First-principles data

When monoclinic ZrO2 (P21/c) is calculated with rigid-ion Morse (force field), the volume is 11.8 Å^3/atom. Measurements on ZrO2 (P21/c) find a volume of 11.88 Å³/atom (diffraction). When a neutral vacant silicon site (VSi) (site 3 of 5) in GeSi₉ (I4̄m2) (50 atoms/cell) is calculated with DFT (PBEsol) (remark: doubtful: a label or description may not fit the structure that was computed), the mean outward displacement of first-shell atoms from the defect site is -0.575 Å and the largest atomic shift in the host crystal is 2.042 Å. We ran PBE+D3 on AlGaInLuO₆ (Cm) and found that its electron effective mass is 0.28 m0. When indium on the tin site (InSn) in NaSnN (sodium tin nitride) (P6₃mc) (on 1 of 8 sublattice sites) is calculated with DFT (PBEsol), the substitutional energy is 0.95 eV. When Si substituting for C (next to 6 Nb) in Hf3Nb3Al2C4 (P-3m1) (1 in 12) is calculated with DFT (PBE), the a is 3.245 Å, the cell parameter along the c axis is 19.47 Å, the ⟨dNN⟩ (dopant site, 6-fold coordination) is 2.437 Å and the per-atom volume change ΔV/V0 is 2.464 %. When an isolated sheet of PtSnS₂Se₂ (Pm) (N = 2 layers) is calculated with DFT-LDA (remark: doubtful), the VBM depth below vacuum is 6.12 eV. We ran SCAN on Sr₂HfTiO₆ (strontium hafnium titanium oxide) (I4/m) (remark: doubtful: it includes the strain energy of another functional's geometry) and found that its ΔEf is -3.64 eV/atom. When the (010) surface of Bi4PO4Cl (C2/m) (7.7 Å film) is calculated with DFT (PBEsol), the VBM depth below vacuum is 4.56 eV. When lead on the antimony site (PbSb) (site 2 of 2) in a sheet of GST-124 (dopant: Pb, 25%) is calculated with r2SCAN meta-GGA, the separation of the outermost nuclei along the surface normal is 11.29 Å, the ⟨dNN⟩ (dopant site, 6-fold coordination) is 3.220 Å and the per-atom area change ΔA/A0 is -0.096 %. We ran r2SCAN meta-GGA on a neutral vacant nickel site (VNi) (4-fold site) in trinickel tetrasulfide (I4₁/amd) (28 atoms/cell) and found that its density of states within about 0.4 eV of the Fermi energy is 0.529 states/eV per atom. We ran DFT (PBEsol) on Ge₂SiC (P3m1) and found that its density of states within about 0.2 eV of the Fermi energy is 0.153 states/eV per atom and its ⟨vF⟩ is 4.151 10⁵ m/s. We ran DFT (PBE) on the (0001) surface of GaAlO₃ (gallium aluminum oxide) (R3̄) (8.8-Å-thick slab) and found that its calculated direct gap Eg,dir is 3.750 eV. Experiment gives GaAlO3 (alloy, R-3c) a band gap of 6.45 eV (film, XPS energy-loss onset). We ran HSE06@PBE on sphalerite-type cadmium(II) selenide(110) (12.9-Å-thick slab) and found that its VBM depth below vacuum is 6.23 eV. Measurements on CdSe (wurtzite, P63mc) find an ionisation energy of 6.62 eV ((110) face, photothreshold). When CdHgS2 (R3m) is calculated with LAK, the calculated Eg is 0.72 eV. When MgZnF₄ (magnesium zinc fluoride) (Cmmm) is calculated with SevenNet-0 (machine-learned potential), the ΔEf is -2.89 eV/atom. When an isolated sheet of Al₃In₂GaSe₆ (aluminum indium gallium selenide) is calculated with r2SCAN meta-GGA (remark: doubtful), the VBM depth below vacuum is 5.98 eV. We ran MACE-MPA-0 (machine-learned potential) on Ge₄ZrNbTi₂O₁₆ (I222) and found that its ΔEf is -2.42 eV/atom. When a (0001) thin film of Ga₁₃C₂ (gallium carbide) (t ≈ 12 Å, outermost Ga atoms replaced with Sn) is calculated with PBE+D3(BJ), the density of states within about 0.2 eV of the Fermi energy is 0.478 states/eV per atom. We ran DFT (PBEsol) on Ca₂SnGe₂ (calcium tin germanide) (P4/mbm) and found that its density of states within about 0.4 eV of the Fermi energy is 0.383 states/eV per atom. When NbZrBSi(112̄0) (R3m) (6.8-Å-thick slab) is calculated with RPBE (remark: doubtful: it includes the strain energy of another functional's geometry), the E_surf is 2.14 J/m^2. We ran DFT (PBE) on the (11-20) surface of BaAu2 (P6/mmm) (9.6 Å film) (remark: doubtful) and found that its density of states within about 0.2 eV of the Fermi energy is 0.281 states/eV per atom. We ran DFT (PBEsol) on neutral antisite arsenic on the phosphorus sublattice (AsP) (site 1 of 2) in Ga₆P₂As₃Sb (P3m1) (36-atom cell, chemical potentials of the pure elements) and found that its formation enthalpy is 0.09 eV. When K3NbO8 (I-42m) is calculated with r2SCAN meta-GGA, the a is 6.816 Å and the cell parameter along the c axis is 7.744 Å. In the lab, it shows a = 6.79, c = 7.88 Å (K3CrO8 type). We ran PBE+SOC on 3C-gallium monophosphide and found that its calculated Eg is 1.57 eV. Experimentally, GaP (F-43m) has a band gap of 2.2 eV.